First-principles data

CGeSi (C2/m), gallium substituting for silicon, 25% Ga / GFN1-xTB (tight binding) / density of states within about 0.4 eV of the Fermi level 0.129 states/eV per atom
rutile vanadium dioxide / PET-OMat-S (machine-learned potential) (remark: doubtful: it relaxed to a cell whose proportions differ from the given one's by over 8%) / volume 10.3 Å³ per atom; vs experiment: volume 9.77 Å³/atom (diffraction)
BaPtSi3 (I4mm), (100) surface, 8.8 Å film / RPBE (remark: doubtful: it includes the strain energy of another functional's geometry) / surface energy 0.60 J/m²
KS2Sb (C2/c), (001) slab, 5.9 Å film / HSE06@PBE / theoretical smallest direct gap 2.214 eV; vs experiment: bulk KS2Sb (C2/c): band gap 1.67 eV (polycrystal, 300 K, database entry flagged as not calculated)
GaN5Sc4 (C2/m), (110) slab, 8.9 Å film / PET-OMat-S (machine-learned potential) / surface energy 2.34 J/m²
rh-indium oxide / PBEsol+D3(BJ) / theoretical smallest direct gap 1.083 eV; vs experiment: In2O3 (cubic, Ia-3): band gap 2.8 eV
aluminum tantalate (AlTaO4) (P2/c), neutral vacant oxygen site (next to 1 Al and 2 Ta), 24-atom cell / DFT-r2SCAN / theoretical widest gap near the Fermi level 2.507 eV / theoretical gap between filled and empty levels 1.331 eV
Cd2S2SeZn (P3m1), gold substituting for zinc, 1 in 4 / DFT-PBEsol (remark: doubtful: the moment doesn't fit the electron count, so bands are partly filled on this k-mesh) / net spin moment of the cell 0.554 μB / largest spin moment on one atom 0.134 μB
Hg2ZnTe3 (Imm2) / DFT (LDA) / volume 31.0 Å³ per atom
GeO8SiZn4 (P3m1), fluorine substituting for oxygen (site 3 of 4), 1 in 16 / DFT-PBEsol / theoretical widest gap near the Fermi level 1.500 eV / theoretical gap between filled and empty levels 0.000 eV
2H-aluminum phosphide, (10-10) slab, 6.7 Å film / MS2 / ionization energy 6.04 eV
MoS3Se3W2 (Cm), nanosheet, 2 layers / r2SCAN+D3(BJ) (remark: doubtful) / electron affinity 3.78 eV